First-principles data

Within DFT-PBE, AlCr(BO3)2 (R-3, no. 148) is found to have a largest atomic moment of 2.45 μB, a magnetisation of 0.41 T and a lead of parallel spins over the best other order of 0.0 meV per magnetic atom.
Within DFT-r2SCAN, rosiaite-type nickel antimonate (P-31m, no. 162) is found to have a largest atomic moment of 1.71 μB, a magnetisation of 0.00 T and a lead of parallel spins over the best other order of -8 meV per magnetic atom. In experiments on NiSb2O6 (P42/mnm), the ordered moment is 1.6 μB (for Ni, 1.5 K, neutron powder diffraction).
LiFeCr2O8 (P-4, no. 81) was studied in PBE0, where its largest atomic moment equals 3.80 μB, its magnetisation equals 0.00 T and its lead of parallel spins over the best other order equals -10 meV per magnetic atom.
Within DFT-r2SCAN, Mn2CoPdN (P4/mmm, no. 123) is found to have a largest atomic moment of 3.38 μB, a magnetisation of 1.83 T, a size of the spin polarisation at Fermi level of 26 % and a lead of parallel spins over the best other order of 24 meV per magnetic atom.